Simulation summary

When CuAlSe2 (I-42d) is measured, the volume is 21.54 Å³/atom (diffraction). CuAlSe2 (space group P42/m) was studied in optB88-vdW, where its volume equals 26.4 Å³/atom.

Within DFT (r2SCAN), rhombohedral ordered BaS0.5Te0.5 (space group R3m, no. 160) is found to have a volume of 38.2 Å³/atom.

W2TaVC2 (space group Cm) was studied in r2SCAN+SOC, where its volume equals 12.4 Å³/atom.

cubic Ba2HfTaO6 (space group Fm-3m, no. 225) was studied in DFT (LDA), where its volume equals 13.6 Å³/atom.

trigonal MgZn2O3 (space group P3m1, no. 156) (under biaxial strain of +1.5% in the (0001) plane) was studied in DFT (PBEsol), where its volume equals 12.0 Å³/atom.

MnSi2 (space group P4/mmm) was studied in PET-OMat-S (machine-learned potential), where its volume equals 13.0 Å³/atom.

Experimentally, VF5 (Pnma) has a volume of 14.16 Å³/atom (diffraction). tetragonal vanadium pentafluoride (space group P4/n, no. 85) was studied in DFT (LDA), where its volume equals 11.8 Å³/atom.

Within HSEsol, AgCu8 (space group I4/mmm) (+2.4% biaxial strain in the (001) plane) is found to have a volume of 12.2 Å³/atom.

Within r2SCAN+D3(BJ)-ATM, tetragonal LiAgGa2S4 (space group I-4, no. 82) is found to have a volume of 20.5 Å³/atom.

Within CHGNet 0.3.0+D3(BJ) (machine-learned potential), orthorhombic ordered In1.5Ga0.5O3 (space group Cmc2_1, no. 36) (at 12 gigapascals) is found to have a volume of 11.4 Å³/atom.

BaAgGa6 (space group P4/mmm) was studied in optB88-vdW, where its volume equals 21.7 Å³/atom.

Within hybrid DFT (HSE06), hexagonal Nb3CoAl3Si2 (space group P-62m, no. 189) is found to have a volume of 14.5 Å³/atom.

Within DFT (r2SCAN), monoclinic YLuH4S4Cl2 (space group Pm, no. 6) is found to have a volume of 18.6 Å³/atom.

Within hybrid DFT (HSE06), rhombohedral ordered In0.6Ga0.4Bi (space group R3m, no. 160) is found to have a volume of 35.9 Å³/atom.

orthorhombic TaSi (space group Immm, no. 71) was studied in AM05, where its volume equals 16.0 Å³/atom.

Ga2AlPSb2 (space group I-4m2) was studied in PET-MAD-S 1.6 (machine-learned potential), where its volume equals 26.0 Å³/atom.

tetragonal ordered Hf0.75Ti0.25N (space group P4/mmm, no. 123) was studied in optB88-vdW, where its volume equals 11.2 Å³/atom.

monoclinic indium monoselenide (space group C2/m, no. 12) (under uniaxial strain of -3% in the [001] direction) was studied in vdW-DF2, where its volume equals 31.9 Å³/atom.

KScTe2 (space group P-3m1) was studied in MS2, where its volume equals 32.7 Å³/atom.

ZrIrZnIn (space group F-43m) (+2% uniaxial strain along [110]) was studied in hybrid DFT (HSE06), where its volume equals 17.3 Å³/atom.

orthorhombic AlBN2 (space group Pmn2_1, no. 31) (at 8 gigapascals) was studied in LAK, where its volume equals 7.9 Å³/atom.

rhombohedral GdScO2 (space group R-3m, no. 166) was studied in DFT (PBEsol), where its volume equals 17.0 Å³/atom.

In the lab, unstrained MgTa2O6 (P42/mnm) shows a volume of 11.38 Å³/atom (diffraction). Within PET-OMat-S+D3(BJ) (machine-learned potential), tetragonal magnesium tantalate (space group P4_2/mnm, no. 136) (under biaxial strain of +3% in the (001) plane) is found to have a volume of 12.0 Å³/atom.

Within DFT (PBEsol), tetragonal NbCu2Zn3 (space group P4/mmm, no. 123) is found to have a volume of 13.4 Å³/atom.

HfPd2Pt (space group P4/mmm) was studied in hybrid DFT (HSE06), where its volume equals 15.8 Å³/atom.

Within DFT (PBEsol), rhombohedral KClF6 (space group R-3, no. 148) (under uniaxial strain of +0.75% in the [11-20] direction) is found to have a volume of 14.8 Å³/atom.

quaternary Heusler MnCoNiSn (under biaxial strain of -1% in the (001) plane) was studied in HISS, where its volume equals 14.0 Å³/atom.

Within DFT (PBEsol), Hf2S (space group P63/mmc) is found to have a volume of 18.9 Å³/atom.

Mo2IrRh (space group P4/mmm) (+1.6% biaxial strain in the (001) plane) was studied in MACE-MPA-0 (machine-learned potential), where its volume equals 15.2 Å³/atom.

cubic TaFeIrZn (space group F-43m, no. 216) was studied in r2SCAN+rVV10, where its volume equals 13.7 Å³/atom.

Within DFT (r2SCAN), orthorhombic NbRuIrCo (space group Pmmm, no. 47) is found to have a volume of 13.8 Å³/atom.

Within DFT (PBEsol), orthorhombic ordered Sn0.25Ge0.75O2 (space group Immm, no. 71) is found to have a volume of 10.1 Å³/atom.